DFT results

We ran DFT (r2SCAN) on ordered Cd0.5Zn0.5S in P3m1, No. 156 and found that its theoretical smallest direct gap is 1.807 eV.

We ran HSE06@PBE on pyrite-type CdS2 (+2% uniaxial strain along [111]) and found that its theoretical smallest direct gap is 2.409 eV.

When ordered Ge0.75Si0.25 in P3m1, No. 156 is calculated with HSE06@PBE, the theoretical smallest direct gap is 0.826 eV.

When GaAlAsSb in P3m1 is calculated with DFT (LDA), the theoretical smallest direct gap is 0.279 eV.

When sodium bismuthate in R3c, No. 161 is calculated with B3LYP, the theoretical smallest direct gap is 1.980 eV.

When Li2GeTeO6 in R3, No. 146 (-1.5% biaxial strain in the (11-20) plane) is calculated with GW (G0W0 from PBE), the theoretical smallest direct gap is 3.801 eV. In the lab, unstrained Li2GeTeO6 (R3) shows a band gap of 4.65 eV (powder, diffuse reflectance).

We ran HSEsol on α-alane (AlH3) and found that its theoretical smallest direct gap is 3.179 eV. Experiment gives it an optical gap of 3.72 eV (powder, UV-vis diffuse reflectance absorption edge).

We ran DFT (LDA) on Sc2ZnO4 in Fd-3m, No. 227 and found that its theoretical smallest direct gap is 2.830 eV.